Formula  Symmetry  System  Functional  Remark  Result  observed
Cs3PSeS2  Cm  Cm-ordered, unlike-pair fraction 33%  r²SCAN  -  electron effective mass m* 0.73 m_e  -
TaAl  P4/mmm  in the unit cell of TaRu  PBEsol  -  mean density of states in a window of roughly ±0.2 eV centred on EF 0.684 states/eV per atom; mean carrier speed at the Fermi energy 5.241 10⁵ m/s  -
hexagonal diamond Si  P63/mmc  -3.6% biaxial strain in the (11-20) plane  LDA  -  average volume per atom 18.7 Å^3/atom  unstrained Si (Fd-3m): volume 20.02 Å³/atom (298 K, diffraction)
Ta2Pd2AlIn  P-4m2  -  r²SCAN  -  ΔEf -0.21 eV per atom  -
Mn2MoN  R3m  +1% biaxial strain parallel to (11-20)  HSE06  -  mean density of states in a window of roughly ±0.2 eV centred on EF 0.409 states/eV per atom; spin polarisation of the electronic states near the Fermi level 4.79 %; largest atomic spin magnetic moment 3.023 μB  -
Mg6SeS2Te3  P31m  +0.5% biaxial strain in the (0001) plane  PBEsol  -  average volume per atom 28.3 Å^3/atom  -
Co2AgCuAl6  P3m1  external pressure of 6 GPa  PBEsol  -  average volume per atom 14.0 Å^3/atom  -
CHF3  P6_3  external pressure of 8 GPa  r²SCANh  -  computed VBM–CBM gap 12.20 eV  -
Yb2Co3NiSi4  C222  -  BEEF-vdW  doubtful: it includes the strain energy of another functional's geometry  ΔEf -0.63 eV per atom  -
C6H8N3O5Re  P-1  -  HSE06+D3(BJ)  -  average volume per atom 10.3 Å^3/atom  volume 10.56 Å³/atom (292 K, diffraction)
Cu6PbWS8  F-43m  -  HSE06  -  computed VBM–CBM gap 0.77 eV  -
Y3Sc3Ta2O14  C2  -  r²SCAN  -  hole effective mass (harmonic mean over directions) 1.779 m_e  -
VMo2PtS8  P2/m  -  r²SCAN+rVV10  -  mean density of states in a window of roughly ±0.4 eV centred on EF 0.429 states/eV per atom; spin polarisation of the electronic states near the Fermi level 37.55 %; largest atomic spin magnetic moment 1.338 μB  -
SrSnZr2O6  R3  -  HSE06  -  computed smallest direct gap 4.190 eV; hole effective mass (harmonic mean over directions) 1.121 m_e  -
In3AlP2Sb2  P-4m2  -  r²SCAN  -  ΔEf -0.31 eV per atom  -
Mg2ScWO6  R3  -  mBEEF  -  mean density of states in a window of roughly ±0.2 eV centred on EF 0.713 states/eV per atom  -